Computed values

Q: What does vdW-DF-cx give for Sr3Al2S6 [I4/mmm]?
A: The atomic volume is 23 Å^3/atom.

Q: What does PBEsol give for LaCu [Cmcm]?
A: The atomic volume is 24 Å^3/atom.

Task: estimate the LDA result for rock-salt MgSe.
Answer: atomic volume 20 Å^3/atom

Q: What does vdW-DF2 give for Pb₂SnSSe₂ [P3̄m1] (-1% (101̄0) biaxial strain)?
A: The atomic volume is 31 Å^3/atom.

Task: estimate the rigid-ion Morse (force field) result for MnNiO₂ [Cmmm] (remark: doubtful).
Answer: atomic volume 10 Å^3/atom

Task: estimate the HSE06 result for SrPdH₆ [R3̄m].
Answer: atomic volume 10 Å^3/atom

Q: What does LDA give for AlVO4 [Cmcm]?
A: The atomic volume is 10 Å^3/atom.

Q: What does HSE06 give for Ag₄CuAu₃Sb₄ [I4̄2m]?
A: The atomic volume is 21 Å^3/atom.

Task: estimate the PET-MAD-S 1.6 (machine-learned potential) result for ordered AlP₀.₅Sb₀.₅ [I4̄2d].
Answer: atomic volume 25 Å^3/atom

Task: estimate the HSE06 result for Mg2STe [P3m1] (+0.75% biaxial strain in the (0001) plane).
Answer: atomic volume 28 Å^3/atom

Task: estimate the BEEF-vdW result for Pd3Pt3GeSi2 [P-6].
Answer: atomic volume 15 Å^3/atom

Q: What does PBEsol give for ScTlTe₂ [R3̄m]?
A: The atomic volume is 30 Å^3/atom.

Q: What does HSE06 give for InAgZn [P6̄m2]?
A: The atomic volume is 20 Å^3/atom.

Q: What does SCAN+rVV10 give for B₄P₂AsSb [Amm2] (at p = 5 GPa)?
A: The atomic volume is 13 Å^3/atom.

Task: estimate the r²SCAN result for Ti₅Pd [Cmmm] (+2% strain applied along the [100] axis).
Answer: atomic volume 17 Å^3/atom

Q: What does r²SCAN+rVV10 give for M-type LuTaO₄?
A: The atomic volume is 12 Å^3/atom.
As measured, LuTaO4 (P2/c) has a volume of 11.92 Å³/atom (diffraction).

Q: What does r²SCAN give for AlB₅N₆ [P3m1] (+0.75% (0001) biaxial strain)?
A: The atomic volume is 7 Å^3/atom.

Task: estimate the HSE06 result for PbSiO₄ [I4̄].
Answer: atomic volume 19 Å^3/atom

Task: estimate the SCAN+rVV10 result for Cu₂ZnI₄ [I4̄2m].
Answer: atomic volume 30 Å^3/atom

Task: estimate the SevenNet-0 (machine-learned potential) result for Nb₆Mn₄AgPd [I4/mmm].
Answer: atomic volume 16 Å^3/atom

Q: What does PBEsol give for NbRuPdCu [Pmmm]?
A: The atomic volume is 14 Å^3/atom.

Q: What does HISS+SOC give for Ga₃AlP₃N [R3m]?
A: The atomic volume is 17 Å^3/atom.

Q: What does OFR2 give for SnGeSi [Imm2] (remark: doubtful: it relaxed to a cell whose proportions differ from the given one's by over 8%)?
A: The atomic volume is 20 Å^3/atom.

Q: What does optB88-vdW give for TiIr₇ [Fm3̄m]?
A: The atomic volume is 15 Å^3/atom.

Q: What does r²SCAN give for zinc-blende SiGe [F-43m]?
A: The atomic volume is 21 Å^3/atom.

Task: estimate the SCAN+rVV10 result for LaPtIrP₂ [I4̄m2].
Answer: atomic volume 17 Å^3/atom

Task: estimate the mBEEF result for BaBe₂N₂ [I4/mcm].
Answer: atomic volume 13 Å^3/atom

Q: What does LDA give for ordered PbSi₀.₂₅Ge₀.₇₅ [Pmm2]?
A: The atomic volume is 29 Å^3/atom.

Q: What does PBEsol+D3(BJ)-ATM give for MgGa₂Se₄ [P4̄2m]?
A: The atomic volume is 24 Å^3/atom.

Q: What does r²SCAN give for LaCuSe2 [R-3m]?
A: The atomic volume is 34 Å^3/atom.
As measured, LaCuSe2 (P21/c) has a volume of 23.06 Å³/atom (diffraction).

Task: estimate the LC-ωPBE result for Ti₂N₂S [I4/mmm].
Answer: atomic volume 16 Å^3/atom

Task: estimate the PBEsol result for Co3MoN4 [Pmn21].
Answer: atomic volume 10 Å^3/atom